First-principles data

PBEsol gives tetragonal Al8NiCuMo2 in P4/mmm, tetragonal a mean atomic volume of 17.1 Å³/atom.
LDA predicts that simple cubic tin (remark: doubtful) has a near-Fermi-level density of states (DOS, window half-width ≈ 0.2 eV) of 0.552 states/eV per atom.
PBEsol predicts that tetragonal Ni3Co3Cu2 in P4mm, tetragonal (remark: doubtful: it includes the strain energy of another functional's geometry) has a formation enthalpy of 0.11 eV atom⁻¹.
PBEsol predicts that trigonal Ge3Si2C3 in P3m1, trigonal has a mean atomic volume of 13.8 Å³/atom.
PBE gives a 2D slab of SnSe2 (tin(IV) selenide) (+1.5% biaxial strain in its plane) a lowest zone-center optical phonon frequency (negative if imaginary) of 104.6 cm^-1.
PBEsol predicts that alpha-Ta2C in P-3m1 (-1.2% biaxial strain in the (0001) plane) (remark: doubtful) has an avg. Fermi velocity v_F of 3.924 10⁵ m/s.
LDA predicts that CdMnSeTe in R3m (+2% uniaxial strain along [0001], other dimensions held) (remark: not the ground state) has a net magnetization of 1.25 μB/atom.
PBE gives tetragonal AlScLa2O6 in I4/m, tetragonal (-2% uniaxial strain along [100]) a calculated band gap E_g of 3.33 eV.
r2SCAN predicts that rhombohedral CoFeCr2O6 in R3, rhombohedral (+1% biaxial strain in the (11-20) plane) has a largest on-site spin moment of 3.879 Bohr magnetons.
PET-OMAD-S (machine-learned potential) predicts that ZnInPS in R3m has a Voigt–Reuss–Hill shear modulus of 30.25 GPa, a VRH Young's modulus of 78.79 GPa, a C11 of 113.1 GPa, a C12 of 45.30 GPa, a C13 of 38.48 GPa and a C33 of 126.9 GPa.
LDA gives orthorhombic Al5P2As2Sb in Imm2, orthorhombic a calculated lowest direct band-gap energy E_dir of 1.038 eV.
PBEsol predicts that MoN in P63/mmc (+1.6% biaxial strain in the (0001) plane, other dimensions held) has a mean nearest-neighbour distance of 2.166 Å, a shortest N–neighbor distance in the first coordination shell of 2.151 Å and a longest N bond length in the first coordination shell of 2.210 Å.
LDA predicts that Y2ScGaN4 in R-3m (on the lattice of Y2ScInN4) has a calculated lowest direct band-gap energy E_dir of 1.372 eV.
MACE-MPA-0 (machine-learned potential) gives cubic Fe2Th in Fd-3m, cubic (at 9 GPa) a mean atomic volume of 15.8 Å³/atom. Experimentally, Fe2Th (I4/mmm) at ambient pressure has a volume of 26.69 Å³/atom (diffraction).
vdW-DF-cx predicts that trigonal Cu2In in P-3m1, trigonal (remark: doubtful) has an avg. Fermi velocity v_F of 10.17 10⁵ m/s.
PBEsol gives rutile GeO2 in P42/mnm (-1.2% biaxial strain in the (001) plane) a mean atomic volume of 9.3 Å³/atom. Experimentally, unstrained GeO2 (P42/mnm) has a volume of 9.21 Å³/atom (diffraction).
PBEsol gives rock-salt InN in Fm-3m a calculated band gap E_g of 0.00 eV. As measured, InN (phase not stated) has a band gap of 0.7 eV (typical value).
LDA+U gives cubic TiSiO4 (titanium orthosilicate) in F-43m, cubic a Voigt–Reuss–Hill shear modulus of 23.50 GPa, a VRH Young's modulus of 65.98 GPa, a C11 of 135.1 GPa, a C12 of 104.3 GPa and a C44 of 31.20 GPa.
Tersoff (force field) predicts that C in Fd-3m (-0.5% biaxial strain in the (001) plane) has an energy difference ΔE with respect to the unstrained lattice of 1.058 meV/atom and an average in-plane normal stress (+ tensile, − compressive) of -6.040 GPa.
MACE-MPA-0 (machine-learned potential) gives tetragonal Pb2NiWO6 (lead nickel tungstate) in I4/m, tetragonal (remark: without LO-TO splitting) a top zone-centre optical mode of 794 cm^-1.
PET-MAD-S 1.6 (machine-learned potential) gives rhombohedral NbAuP2 in R-3m, rhombohedral (remark: doubtful: it relaxed to a cell whose proportions differ from the given one's by over 8%) a lowest zone-center optical phonon frequency (negative if imaginary) of -45.29 cm^-1.
PBE predicts that hexagonal Ni3Mn3AsP2 in P-62m, hexagonal (remark: not the ground state) has a mean atomic volume of 12.1 Å³/atom.
PBEsol gives trigonal TiSiC2 in P3m1, trigonal (-1.6% uniaxial strain along [11-20]) a mean ε_trans of 0.394 %.
LDA predicts that tetragonal LuLaMgO4 in I4mm, tetragonal has a mean atomic volume of 12.0 Å³/atom.